formula	space group	case	observed	functional	remark	result
beryllium	P6$_3$/mmc, No. 194	uniaxial strain ε = -2.4% along [0001]	unstrained Be (P63/mmc): volume = 8.11 Å³/atom (diffraction)	DFT-PBEsol	-	volume 8 A^3/atom
hR3-calcium disilicide	-	uniaxial strain ε = -2.4% along [11-20]	unstrained CaSi2 (P-3m1): volume = 22.25 Å³/atom (diffraction)	DFT-PBEsol	-	volume 22 A^3/atom
iridium	-	(001)-plane biaxial strain: +1.5%	unstrained Ir (Fm-3m): resistivity = 5.3 μΩ cm (293 K)	DFT-PBEsol	-	bulk resistivity at room temperature 5 micro-ohm cm
In$_2$BP$_3$	I-4m2, No. 119	-	-	DFT-PBEsol	-	lowest zone-center optical phonon frequency (negative if imaginary) 50.49 cm⁻¹; κ$_l$,avg (300 K) 11.58 W/(m K); lattice thermal conductivity perpendicular to the c axis at 300 K 13.26 W/(m K); direction-averaged lattice contribution to the thermal conductivity at 300 K with every element isotopically pure 11.63 W/(m K)
ZrPd2Si2	I4/mmm	-	-	DFT-PBEsol	without LO-TO splitting	highest-frequency Γ mode without LO–TO splitting 532 cm⁻¹
fluorite-type NbH2	Fm-3m	+1.2% uniaxial strain along [001]	-	PET-OMat-S (machine-learned potential)	-	lowest zone-center optical phonon frequency (negative if imaginary) 1073 cm⁻¹
tetragonal thallium indium diselenide	I4/mcm, No. 140	-	band gap = 1.1 eV	HSE06@PBE	-	computed band-gap energy 0.9 eV
defect chalcopyrite Al$_2$HgSe$_4$	-	-	bulk modulus = 66 GPa (defect chalcopyrite)	DFT-PBEsol	-	compression modulus 37 GPa